BaCu3O4 (Cmmm) was studied in r²SCAN, where its largest sphere-integrated spin magnetic moment equals 0.57 Bohr magnetons.
Within r²SCAN, AgRhIrO6 (P-31c) is found to have a largest sphere-integrated spin magnetic moment of 0.57 Bohr magnetons.
Zr4Cr4Si7 (I4/mmm) was studied in r²SCAN, where its largest sphere-integrated spin magnetic moment equals 2.01 Bohr magnetons and its relative energy of the lowest-lying non-altermagnetic spin structure (lowest altermagnet taken as zero) equals -55 meV per magnetic atom.
RbGdBeSe3 (Cmcm) was studied in r²SCAN+rVV10, where its largest sphere-integrated spin magnetic moment equals 6.97 Bohr magnetons and its relative energy of the lowest-lying non-altermagnetic spin structure (lowest altermagnet taken as zero) equals -1.1 meV per magnetic atom.
ScIr2O6 (P-31m) was studied in r²SCAN, where its largest sphere-integrated spin magnetic moment equals 0.62 Bohr magnetons.
Within r²SCAN+U, NaCoPO4 (P21/c) is found to have a largest sphere-integrated spin magnetic moment of 2.52 Bohr magnetons and a relative energy of the lowest-lying non-altermagnetic spin structure (lowest altermagnet taken as zero) of -1.5 meV per magnetic atom.
Within r²SCAN+U, BaNiFeF7 (Cc) is found to have a largest sphere-integrated spin magnetic moment of 4.02 Bohr magnetons and a relative energy of the lowest-lying non-altermagnetic spin structure (lowest altermagnet taken as zero) of -0.9 meV per magnetic atom.
In experiments on CuMnO2 (C2/m), the ordered moment is 3.03 μB (for Mn, 4 K, neutron powder diffraction). Within r²SCAN+U, CuMnO2 (C2/m) is found to have a largest sphere-integrated spin magnetic moment of 3.39 Bohr magnetons.
Sr2Ni(SeO3)3 (P-1) was studied in r²SCAN+U, where its largest sphere-integrated spin magnetic moment equals 1.70 Bohr magnetons.
CaCuTi(PO4)3 (R3c) was studied in r²SCAN, where its largest sphere-integrated spin magnetic moment equals 1.08 Bohr magnetons, its average spin splitting in the highest 1 eV of occupied states equals 0.008 eV, its mean spin splitting ⟨ΔEs⟩ of the empty bands (lowest 1 eV) equals 0.004 eV and its relative energy of the lowest-lying non-altermagnetic spin structure (lowest altermagnet taken as zero) equals 27 meV per magnetic atom.
Within r²SCAN, Nb3Se4 (C2/m) is found to have a largest sphere-integrated spin magnetic moment of 1.08 Bohr magnetons.
Within r²SCAN+U, FeTiF6 (Immm) is found to have a largest sphere-integrated spin magnetic moment of 3.51 Bohr magnetons.